In experiments on ZrS2 (P-3m1), the highest zone-centre phonon is 335 cm⁻¹ (Raman at room temperature). With PET-MAD, harmonic, on a structure that the potential relaxed and DFT didn't, we obtain for 1T-ZrS2 (remark: without LO-TO splitting) a highest optical phonon frequency at Γ of 322 cm-1. Measurements on K2SO4 (Pnma) find a highest zone-centre phonon of 1146 cm⁻¹ (powder, Raman). With LAK, we obtain for arcanite (K2SO4) (remark: without LO-TO splitting) a highest optical phonon frequency at Γ of 1168 cm-1. Calculations on tetragonal BiOI (space group P4/nmm) with vdW-DF2 (remark: without LO-TO splitting) yield a highest optical phonon frequency at Γ of 397 cm-1. When PdSe2 (Pbca) is measured, the highest zone-centre phonon is 271.5 cm⁻¹ (orthorhombic puckered pentagonal layered, 300 K, Raman). Calculations on orthorhombic PdSe2 (space group Pbca) with DFT (PBE) (remark: without LO-TO splitting) yield a highest optical phonon frequency at Γ of 253 cm-1. Measurements on TlI (Pm-3m) find a zone-centre TO phonon of 52 cm⁻¹ (CsCl type). Calculations on cubic TlI with r²SCAN+rVV10 (remark: without LO-TO splitting) yield a highest optical phonon frequency at Γ of 35 cm-1. As measured, InCuS2 (I-42d) has a highest zone-centre phonon of 328 cm⁻¹ (infrared spectroscopy). With DFT-LDA, we obtain for chalcopyrite InCuS2 (remark: without LO-TO splitting) a highest optical phonon frequency at Γ of 331 cm-1. Calculations on 1T-VSe2 with revPBE+D3 (remark: without LO-TO splitting) yield a highest optical phonon frequency at Γ of 359 cm-1. With HSE06+D3, we obtain for palmierite-type V2Ba3O8 (remark: without LO-TO splitting) a highest optical phonon frequency at Γ of 911 cm-1. When SnTe (Fm-3m) is measured, the zone-centre TO phonon is 3.2 meV (rock salt, 4 K). Calculations on rock-salt SnTe (space group Fm-3m) with DFT (PBE) (remark: negative for an imaginary frequency, so the structure is unstable in this method; without LO-TO splitting) yield a highest optical phonon frequency at Γ of -29 cm-1. As measured, WMgBa2O6 (Fm-3m) has a highest zone-centre phonon of 813 cm⁻¹ (powder, Raman). With revPBE+D3, we obtain for cubic double perovskite WMgBa2O6 (remark: without LO-TO splitting) a highest optical phonon frequency at Γ of 796 cm-1. Experimentally, Fe2SrAs2 (I4/mmm) has a highest zone-centre phonon of 264 cm⁻¹ (tetragonal ThCr2Si2 type, 300 K, polarized Raman scattering). With optB88-vdW, we obtain for tetragonal Fe2SrAs2 (space group I4/mmm) (remark: without LO-TO splitting) a highest optical phonon frequency at Γ of 282 cm-1. Calculations on Nb2CAs MAX phase (space group P63/mmc) with PBE0 (remark: without LO-TO splitting) yield a highest optical phonon frequency at Γ of 632 cm-1.